Simulation summary

At the MACE-MPA-0 (machine-learned potential) level, MgPbSn$_{2}$O$_{6}$ (R3) shows a C$_{44}$ of 33.66 GPa, a Hill-averaged Poisson ratio of 0.312, an aggregate compressional wave velocity V$_{P}$ of 4.926 km/s, a transverse wave speed c$_{T}$ in a polycrystalline solid of 2.574 km/s and a θ$_{D}$ from elastic constants of 361.3 K.
At the r2SCAN+D3(BJ) level, TaW$_{3}$S$_{8}$ (Pmm2) (biaxial ε$_{∥}$ = -2%, (010) plane) shows a N(E) within ~0.4 eV of E$_{F}$ of 0.246 states/eV per atom, a strain energy per atom of 14.28 meV atom⁻¹ and a mean biaxial stress (tension positive) of -6.415 GPa.
According to WC, CSi7 (Amm2) (+2.4% biaxial strain in the (100) plane) has a N(E) within ~0.2 eV of E$_{F}$ of 0.087 states/eV per atom.
According to MACE-MPA-0 (machine-learned potential), La$_{2}$Ru$_{3}$Fe$_{3}$Si$_{4}$ (P2/m) (-0.5% [010] uniaxial strain) has a volume per atom of 16 Å³ per atom.
According to mBJ, gallium phosphide (GaP) (R$\bar{3}$m) ((10$\bar{1}$0) biaxial strain, ε$_{∥}$ = -2.4%, ε$_{⊥}$ = 0) has a harmonic average of the effective mass of holes over crystal directions of 0.323 mₑ. Measurements on unstrained GaP (cubic, F-43m) find a hole mass of 0.6 m_e.
According to LDA, TaNbC2 (R-3m) has a N(E) within ~0.2 eV of E$_{F}$ of 0.338 states/eV per atom and an average band velocity magnitude at E$_{F}$ of 7.449 10⁵ m/s.
At the PBE+D3 level, Cd$_{5}$SnS$_{2}$Se$_{4}$ (P3m1) shows a theoretical minimum direct band gap of 0.811 eV.
According to PBEsol, rock-salt LaS (Fm-3m) has a N(E) within ~0.2 eV of E$_{F}$ of 0.586 states/eV per atom and an average band velocity magnitude at E$_{F}$ of 6.800 10⁵ m/s.
At the r2SCAN+rVV10 level, Al$_{3}$Ta$_{3}$As$_{8}$ (P$\bar{6}$) shows a N(E) within ~0.4 eV of E$_{F}$ of 0.318 states/eV per atom.
At the GFN1-xTB (tight binding) level, WMo$_{3}$S$_{7}$Se (P3m1) (-4.5% [1$\bar{1}$00] uniaxial strain, lateral dimensions fixed) (remark: doubtful: it relaxed to a cell whose proportions differ from the given one's by over 8%) shows a strain energy per atom of 20.11 meV atom⁻¹ and a uniaxial stress (tension positive) of -8.518 GPa.
At the r2SCAN+D3(BJ)-ATM level, ordered Ta$_{0.25}$Nb$_{0.75}$P (C2) ((001) biaxial strain, ε$_{∥}$ = +3%, ε$_{⊥}$ = 0) shows a strain energy per atom of 41.22 meV atom⁻¹ and a mean biaxial stress (tension positive) of 12.96 GPa.
According to PBEsol, a freestanding sheet of tantalum disulfide (TaS$_{2}$) (biaxial in-plane strain ε = +3%) has a nearest-neighbor distance averaged over all atoms of 2.479 angstrom, a thickness d from the bottommost to the topmost atom of 2.985 angstrom, a minimum first-shell coordination distance d$_{min}$ of Ta of 2.479 angstrom and a d$_{max}$ from Ta to its first coordination shell of 2.479 angstrom.
At the LDA level, In3AlAs2Bi2 (Cm) shows a theoretical band gap of 0.0 eV.
At the revPBE level, SrCoNO$_{2}$ (P4/mmm) shows a N(E) within ~0.2 eV of E$_{F}$ of 0.719 states/eV per atom, a spin polarisation of the electronic states near the Fermi level of -34.85 % and a largest on-site spin moment of 0.403 μB.
At the PBEsol level, FeLa$_{2}$BiO$_{6}$ (R$\bar{3}$) (+1.6% [1$\bar{1}$00] uniaxial strain, lateral dimensions fixed) shows a largest on-site spin moment of 3.753 μB, a strain energy per atom of 2.534 meV atom⁻¹ and a uniaxial stress (tension positive) of 3.642 GPa.
According to r2SCAN, Ca$_{3}$Cd$_{8}$ (Im$\bar{3}$m) (cell parameters taken from Ca$_{3}$Au$_{8}$) (remark: doubtful) has a N(E) within ~0.4 eV of E$_{F}$ of 0.402 states/eV per atom.
At the WC level, CdPbSTe (R3m) shows a theoretical minimum direct band gap of 0.887 eV.
At the PET-OMAD-S (machine-learned potential) level, ordered SnS$_{1.5}$Te$_{0.5}$ (R$\bar{3}$m) (+1% [11$\bar{2}$0] uniaxial strain) shows a strain energy per atom of 0.407 meV atom⁻¹ and a uniaxial stress (tension positive) of 0.505 GPa.
At the PBE level, La$_{2}$GaAlO$_{6}$ (P4/mmm) (under an applied pressure of 7.5 GPa) shows a theoretical band gap of 3.5 eV.
According to PBEsol, a freestanding sheet of NbW$_{3}$S$_{8}$ has a cell parameter a of 3.195 angstrom, a length of lattice vector b of 11.07 angstrom, a nearest-neighbor distance averaged over all atoms of 2.401 angstrom, a thickness d from the bottommost to the topmost atom of 3.132 angstrom, a minimum first-shell coordination distance d$_{min}$ of Nb of 2.431 angstrom and a d$_{max}$ from Nb to its first coordination shell of 2.467 angstrom.
At the r2SCAN0 level, ScCu2AlO4 (P-3m1) shows a theoretical band gap of 4.5 eV.
At the HSE06 level, CuCd$_{2}$GaS$_{4}$ (I$\bar{4}$2m) (biaxial ε$_{∥}$ = -2.4%, (100) plane) shows a theoretical minimum direct band gap of 1.821 eV.
At the PBEsol level, MgZnSi$_{2}$O$_{6}$ (C2/c) shows a m$_{e}$* of 0.45 mₑ.
At the LDA level, CdPbS2 (P-4m2) (remark: without LO-TO splitting) shows a highest Γ-point phonon frequency of 268 cm-1.
At the HSE03 level, TiSi2O6 (C222) (on the lattice of SnSi2O6) shows a theoretical minimum direct band gap of 5.641 eV.
At the HSE06@PBE level, MoSeTe (P$\bar{6}$m2) shows a theoretical minimum direct band gap of 1.236 eV.
According to PBEsol, Na$_{5}$InS$_{4}$ (P2$_{1}$/m) (biaxial ε$_{∥}$ = +0.75%, (010) plane) has a harmonic average of the effective mass of holes over crystal directions of 0.646 mₑ, a strain energy per atom of 0.127 meV atom⁻¹ and a mean biaxial stress (tension positive) of 0.262 GPa.
According to HSEsol, a freestanding sheet of ordered VS$_{1.5}$Se$_{0.5}$ (biaxial in-plane strain ε = +4%) (remark: doubtful: this k-mesh is coarse for a metal) has an EA of 6.2 eV.
According to PBEsol, MnCo6Pt (P4/mmm) (+1% uniaxial strain along [110]) (remark: doubtful) has an average lateral strain of -0.237 %.
At the PBEsol level, lanthanum aluminate (LaAlO$_{3}$) (P2$_{1}$/m) shows a volume per atom of 14 Å³ per atom. Experimentally, LaAlO3 (Pm-3m) has a volume of 11.08 Å³/atom (diffraction).
At the PBE+D3(BJ) level, CdI2-type magnesium bromide (P$\bar{3}$m1) shows a calculated density of 3.864 g/cm3, a nearest-neighbor distance averaged over all atoms of 2.673 angstrom, a cell parameter a of 3.818 angstrom, a unit-cell parameter c of 6.267 angstrom and an average distance from the Br site to its 3 nearest neighbors of 2.673 angstrom. When MgBr2 (P-3m1) is measured, the density is 3.7 g/cm³ (298 K) and a = 3.818, c = 6.202 Å (hexagonal).
At the PBEsol level, fluorite-type cobalt disilicide (Fm$\bar{3}$m) shows a calculated density of 5.099 g/cm3, a nearest-neighbor distance averaged over all atoms of 2.300 angstrom, a cell parameter a of 5.313 angstrom and an average distance from the Co site to its 8 nearest neighbors of 2.300 angstrom. When CoSi2 (Fm-3m) is measured, the density is 4.9 g/cm³ (cubic, 298 K) and a = 5.367 Å (CaF2 type (C1), X-ray diffraction).